When γ-TiCu (pressurized to 3 GPa) is calculated with r²SCAN, the basal-plane resistivity scaling figure of merit (ρ_0λ) is 9.549 10⁻¹⁶ Ω m² and the ρ × λ parallel to the c axis is 15.67 10⁻¹⁶ Ω m².
When NbWMo2 in Fm-3m is calculated with r²SCAN, the lowest zone-center optical phonon frequency (negative if imaginary) is 187.4 1/cm, the electron-phonon coupling parameter is 0.279 and the mean free path of electrons at 300 K is 16.22 nm.
We ran GGA-PBEsol on Co2HfSi2 in I4/mmm and found that its ρ is 9.035 g/cm3, its mean nearest-neighbour (NN) spacing is 2.342 Å, its cell parameter a is 3.689 Å, its c lattice constant is 9.524 Å and its mean distance d_avg of the 16 nearest atoms from the Hf site is 2.932 Å.
We ran r²SCAN on NbMo in Cmme and found that its average volume per atom is 16.7 Å^3/atom.
When HfZr2CN2 in P3m1 is calculated with PET-OMAD-S (machine-learned potential), the average volume per atom is 12.0 Å^3/atom.
When SrZn2P2 in P-3m1 is calculated with PET-OMAD-S (machine-learned potential), the lattice thermal conductivity (κ_xx + κ_yy + κ_zz)/3 at 300 K is 8.015 W m⁻¹ K⁻¹, the κ_lat ⊥ c at 300 K is 8.927 W m⁻¹ K⁻¹, the lattice thermal conductivity κ_L along c at 300 K is 6.192 W m⁻¹ K⁻¹ and the isotopically pure lattice thermal conductivity κ_pure at 300 K, averaged over x, y and z is 8.431 W m⁻¹ K⁻¹.
When NaTiS2 in R-3m is calculated with GGA-PBEsol, the bulk modulus K is 68 GPa.
We ran r²SCAN on V2CN in P-6m2 (remark: without LO-TO splitting) and found that its maximum zone-center phonon frequency (no LO-TO splitting) is 699 1/cm.
We ran GGA-PBEsol on TaTi3C4 in Pm-3m and found that its average volume per atom is 10.2 Å^3/atom.
When InP (uniaxially strained by +1.5% along [001]) is calculated with GFN1-xTB (tight binding), the average volume per atom is 26.8 Å^3/atom. Experimentally, unstrained InP (F-43m) has a volume of 25.03 Å³/atom (diffraction).
We ran WC on cubic perovskite RbMgF3 and found that its E_f is -3.26 eV per atom.
We ran GGA-PBEsol on ordered Sc0.5Ga0.5N in P3m1 (+1.5% isotropic strain within the (0001) plane) and found that its relative change in the (0001) interplanar spacing is -2.018 %.